{"compound": "RuCoGa2", "space_group": "C2/m", "method": "r²SCAN", "remark": "doubtful: two programs disagree under PBEsol", "unit cell dimension a [Å]": 5.820, "unit cell dimension b [Å]": 5.822}
{"compound": "B2NP", "space_group": "Pmc2_1", "system": "biaxially strained by -3.6% in the (100) plane", "method": "r²SCAN", "unit cell dimension a [Å]": 2.917, "unit cell dimension b [Å]": 4.849, "cell length c [Å]": 4.611, "D_calc [g/cm3]": 3.391, "average nearest-neighbor distance [Å]": 1.668, "smallest first-neighbour distance of boron [Å]": 1.561}
{"compound": "Ni5SiAs", "space_group": "P4/mmm", "method": "PBEsol", "unit cell dimension a [Å]": 3.566, "cell length c [Å]": 6.317, "D_calc [g/cm3]": 8.194, "average nearest-neighbor distance [Å]": 2.361}
{"compound": "K2ScSbTe3S", "space_group": "Pm", "system": "uniaxially strained by -1.2% along [001]", "method": "r²SCAN", "unit cell dimension a [Å]": 7.620, "unit cell dimension b [Å]": 4.240, "cell length c [Å]": 8.225, "D_calc [g/cm3]": 4.297, "average nearest-neighbor distance [Å]": 2.942, "smallest first-neighbour distance of antimony [Å]": 2.896}
{"compound": "InGa6P5As2", "space_group": "R3m", "method": "HSE06", "unit cell dimension a [Å]": 3.947, "cell length c [Å]": 67.97, "D_calc [g/cm3]": 4.552, "average nearest-neighbor distance [Å]": 2.398, "smallest first-neighbour distance of arsenic [Å]": 2.433, "longest As–X distance (X = first-shell neighbor) [Å]": 2.533}
{"compound": "MoVTe4", "space_group": "P-6m2", "system": "uniaxially strained by -4.5% along [1-100]", "method": "r²SCAN+rVV10", "unit cell dimension a [Å]": 3.468, "cell length c [Å]": 14.17, "D_calc [g/cm3]": 7.180, "average nearest-neighbor distance [Å]": 2.677, "smallest first-neighbour distance of tellurium [Å]": 2.662, "longest Te–X distance (X = first-shell neighbor) [Å]": 2.730}
{"compound": "chalcopyrite magnesium silicon arsenide", "space_group": "I-42d", "expt.": "a = 5.908, c = 10.6 Å", "method": "r²SCAN", "unit cell dimension a [Å]": 5.916, "cell length c [Å]": 10.69, "D_calc [g/cm3]": 3.589, "average nearest-neighbor distance [Å]": 2.424}
{"compound": "Sc2Se3", "space_group": "R-3c", "expt.": "Sc2Se3 (Sc2S3 type, orthorhombic, Fddd): density = 4.55 g/cm³ (298 K)", "method": "HSE06", "unit cell dimension a [Å]": 6.751, "cell length c [Å]": 18.43, "D_calc [g/cm3]": 4.477, "average nearest-neighbor distance [Å]": 2.683, "mean Se–neighbor distance (4 nearest neighbors) [Å]": 2.705}